formula  space group  case  theory  theoretical minimum direct band gap [eV]  expt.
alpha-ZrI2  P21/m  sheet, 2 layers  HSE12  0.959  bulk ZrI2 (α (β-MoTe2 type), P21/m): band gap 0.1 eV (approximate, electrical)
α-Zr2N2S (11-20)  -  film 7.2 angstroms in thickness  HSE06  1.808  -
Ge2SSe  Pmc21  sheet, 2 layers  HSE06@PBE  1.788  bulk Ge2SSe (alloy, Pnma): smallest direct gap 1.38 eV (polarised absorption and photoreflectance)
ScTlGeCl6  -  slab model of the (11-20) surface, thickness ≈ 10 Å, indices referred to the ordered cell, Br substituted for the outermost Cl  HSE06  4.173  -